PET-MAD-S 1.6 (machine-learned potential) predicts that Ti2V2C3 (C2/m) has a lowest optical phonon at the zone centre (negative if imaginary) of 220.6 cm⁻¹. DFT-HSE06 gives CdMoN$_2$ (P6$_3$mc) (uniaxial strain ∥ [0001]: -1%) a density of states within about 0.2 eV of the Fermi level of 0.085 states/eV per atom. DFT-r2SCAN predicts that Fe$_5$Ni$_4$Si$_3$ (Imm2) (Imm2 configuration, 50% heteroatomic pairs) (remark: doubtful: it includes the strain energy of another functional's geometry) has an energy relative to the Imm2 order with 67% unlike pairs of 60.74 meV/atom. WC gives CdMoF$_6$ (R-3) (biaxial ε$_∥$ = -1.6%, (0001) plane) a largest spin moment on one atom of 1.545 μB, an energy relative to the unstrained cell of 0.663 meV/atom and a mean in-plane stress, positive in tension of -0.499 GPa. DFT-HSE06 gives ZrTiAg$_8$ (C2/m) a formation energy of 0.05 eV per atom. MACE-MPA-0 (machine-learned potential) gives Sc$_3$Ni$_2$Cu (P-3m1) a lowest optical phonon at the zone centre (negative if imaginary) of 69.84 cm⁻¹. TM gives Ga$_3$Se$_3$S (R-3m) a formation energy of -0.46 eV per atom. Experimentally, unstrained BiNbO4 (phase not stated) has a band gap of 2.6 eV. DFT-HSE06 predicts that BiNbO$_4$ (bismuth orthoniobate) (Cmc2$_1$) (biaxial ε$_∥$ = +0.75%, (001) plane) has a calculated band gap of 3.66 eV. DFT-PBEsol predicts that CsLi$_2$I$_3$ (P-4m2) has a mean electron effective mass of 0.32 electron masses. AK13 gives SrCaSn$_4$O$_{10}$ (P1) a calculated smallest direct gap of 2.789 eV. PET-OMat-S (machine-learned potential) gives MnNiN$_2$ (I-42d) (remark: without LO-TO splitting) a highest zone-center phonon frequency of 675 cm⁻¹. DFT-PBEsol gives PtNi$_4$Zn (Cmmm) (↑↓↑↓ spin stacking of (001) planes) (remark: doubtful) a density of states within about 0.2 eV of the Fermi level of 1.672 states/eV per atom, a largest spin moment on one atom of 0.000 μB and a spin polarisation near the Fermi level of -53.04 %. DFT-PBEsol predicts that Cs4IrS4 (C2/m) (remark: not the ground state) has a shear modulus (Hill average) of 7.61 GPa, a Young's modulus (Hill average) of 19.84 GPa, a largest spin moment on one atom of 1.225 μB, a Poisson's ratio (Hill average) of 0.304, a longitudinal speed of sound in a polycrystal of 2.428 km/s and a transverse speed of sound in a polycrystal of 1.287 km/s. In the lab, WN (P-6m2) shows a volume of 10.23 Å³/atom (diffraction). PET-OMAD-S (machine-learned potential) predicts that WN (P63mc) has a volume of 10.0 Å³ per atom. EV93 gives Ti$_7$Sn$_4$ (R-3m) a density of states within about 0.4 eV of the Fermi level of 1.008 states/eV per atom. PBEsol+DMFT gives SrCu$_2$O$_3$ (Pmmn) a largest lasting moment of a d shell in the paramagnet of 0.790 μB and a largest instantaneous moment of a d shell of 0.919 μB. MACE-MPA-0 (machine-learned potential) predicts that CsCdAs$_3$O$_6$ (R3) has an elastic constant C44 of 9.14 GPa, a Poisson's ratio (Hill average) of 0.315, a longitudinal speed of sound in a polycrystal of 2.862 km/s, a transverse speed of sound in a polycrystal of 1.486 km/s and an elastic Debye temperature of 177.5 K. DFT-PBEsol predicts that BaSr$_3$O$_3$ (Imm2) (biaxial ε$_∥$ = -1%, (001) plane) (remark: doubtful: the gap is so narrow that the bands may be inverted) has a mean electron effective mass of 0.32 electron masses. Experiment gives BNH2 (P43212) at ambient pressure a volume of 10.14 Å³/atom (diffraction). PET-MAD-S 1.6+D3(BJ) (machine-learned potential) gives crystalline borazine (BNH$_2$) (under an applied pressure of 1 GPa) a volume of 8.6 Å³ per atom. MVS predicts that BaMoWO6 (P-31c) has a density of states within about 0.4 eV of the Fermi level of 0.292 states/eV per atom, a spin polarisation near the Fermi level of 99.86 % and a largest spin moment on one atom of 1.614 μB. r2SCAN+D3(BJ) gives Ga2IBr (C2/m) a volume of 34.3 Å³ per atom. DFT-HSE06 predicts that TiSn$_2$O$_6$ (P312) has a calculated band gap of 4.06 eV. HSE06+D3 predicts that C$_5$FeO$_5$ (C2/c) (biaxial ε$_∥$ = +2.4%, (100) plane) has a mean electron effective mass of 3.72 electron masses. DFT-HSE06 gives La$_4$Zn$_2$Ga (R-3m) a lowest optical phonon at the zone centre (negative if imaginary) of 47.65 cm⁻¹.